Computed values

Within r2SCAN+rVV10, KPt<sub>2</sub>Bi<sub>2</sub> (#11) is found to have a mass density of 11.08 g cm⁻³, an energy above the convex hull of competing phases of 8 meV per atom, a cohesive energy (E<sub>coh</sub>) of 3.98 eV atom⁻¹ and a total density of states (TDOS) at E<sub>F</sub> of 0.436 per eV per atom.

Within r2SCAN, U<sub>3</sub>Ni<sub>2</sub>P<sub>2</sub> (#12) is found to have a weight gain in the first step of iron uptake of 50.0 %.

Within PBE, K<sub>3</sub>LuCl<sub>6</sub> (#146) is found to have a net magnetic moment μ of 0.00 Bohr magnetons per atom.

BaH2BO3(OH) (P21) was studied in r2SCAN+rVV10, where its modulus of elasticity in shear equals 39 GPa and its tensile modulus equals 96 GPa.

Within r2SCAN, Hg (Im-3m) is found to have a mass density of 12.38 g cm⁻³, an energy above the convex hull of competing phases of -7 meV per atom, a cohesive energy (E<sub>coh</sub>) of 0.47 eV atom⁻¹ and a total density of states (TDOS) at E<sub>F</sub> of 0.195 per eV per atom. As measured, Hg (rhombohedral, R-3m) has a density of 14.2 g/cm³ (220 K). As measured, Hg (solid, R-3m) has a cohesive energy of 68 kJ/mol, or 0.705 eV per atom.

Within r2SCAN, CuNi<sub>2</sub>F<sub>6</sub> (#136) is found to have a maximum local magnetic moment of 1.69 μB, a saturation magnetic polarisation J<sub>s</sub> of 0.00 T and an energy change from FM to the most stable non-FM ordering of -31.5 meV per magnetic atom.

Within HSEsol, LuAgMg3S5 (Cm) is found to have a net magnetic moment μ of 0.00 Bohr magnetons per atom.

magnesium fluoride (#141) was studied in HSE06, where its mean atomic volume equals 12.1 Å³ per atom. Experimentally, MgF2 (P42/mnm) has a volume of 10.88 Å³/atom (diffraction).

Within PET-OMAD, Ba<sub>3</sub>Hf<sub>2</sub>Ta<sub>2</sub>O<sub>12</sub> (#115) is found to have a thermal pressure coefficient at 300 K from a machine-learning potential of 2.68 MPa/K.

LCO (#227) was studied in r2SCAN+U, where its modulus of elasticity in shear equals 114 GPa and its tensile modulus equals 281 GPa. Measurements on LiCoO2 (R-3m) find a shear modulus of 80 GPa (pulse-echo ultrasound) and a Young's modulus of 191 GPa (nanoindentation).

Within r2SCAN+U+rVV10, lizardite-type Co<sub>3</sub>Si<sub>2</sub>O<sub>5</sub>(OH)<sub>4</sub> (#157) is found to have an enthalpy of formation of -1.82 eV atom⁻¹.

TiCrCo2 (Fm-3m) was studied in PBE, where its enthalpy of formation equals -0.15 eV atom⁻¹.